Q: What does PBE+U give for MnHg4O5 (P3m1, trigonal)?
A: The maximum spin magnetic moment on a single atom is 4.580 μ_B.

Task: estimate the PBE result for manganese thiophosphate (MnPS3) (C2/m, monoclinic) (remark: not the ground state).
Answer: maximum spin magnetic moment on a single atom 4.615 μ_B
When it is measured, the ordered moment is 4.43 μB (monoclinic layered, antiferromagnetic, for Mn, neutron powder diffraction).

Task: estimate the optB86b-vdW+U result for MgCd2CoO4 (Cm).
Answer: maximum spin magnetic moment on a single atom 2.659 μ_B

Q: What does PBEsol give for Bi2FeAlS6 (R3)?
A: The maximum spin magnetic moment on a single atom is 3.447 μ_B.

Task: estimate the PBE+U result for EuYGaSi3 (Pnma, orthorhombic).
Answer: maximum spin magnetic moment on a single atom 6.670 μ_B

Q: What does PBEsol0 give for Sr2GeMnO6 (P-3m1) (remark: not the ground state)?
A: The maximum spin magnetic moment on a single atom is 2.609 μ_B.

Task: estimate the PBE result for Ca2Fe3Ge2 (Pmma, orthorhombic).
Answer: maximum spin magnetic moment on a single atom 2.200 μ_B

Task: estimate the r2SCAN result for Ba4Co2Cr2O9 (Fmm2, orthorhombic).
Answer: maximum spin magnetic moment on a single atom 2.800 μ_B

Task: estimate the PBE+U result for V4MnO10 (C2/m).
Answer: maximum spin magnetic moment on a single atom 4.600 μ_B

Q: What does LDA give for MnC2O6 (P21/c, monoclinic) (spins ferromagnetic)?
A: The maximum spin magnetic moment on a single atom is 2.516 μ_B.

Task: estimate the PBE result for BaMnSb2 (I4/mmm, tetragonal) (-0.75% uniaxial strain along [110]).
Answer: maximum spin magnetic moment on a single atom 3.762 μ_B, E_strain 0.398 meV/atom and σ (uniaxial, tension positive) -0.513 GPa
Experimentally, BaMnSb2 (I4/mmm) has an ordered moment of 3.95 μB (for Mn, at 4 K, by neutron diffraction, on a single crystal).

Q: What does rev-vdW-DF2 give for TaMo3S5Se3 (P3m1) (+3% biaxial strain in the (0001) plane) (remark: doubtful)?
A: The maximum spin magnetic moment on a single atom is 0.196 μ_B.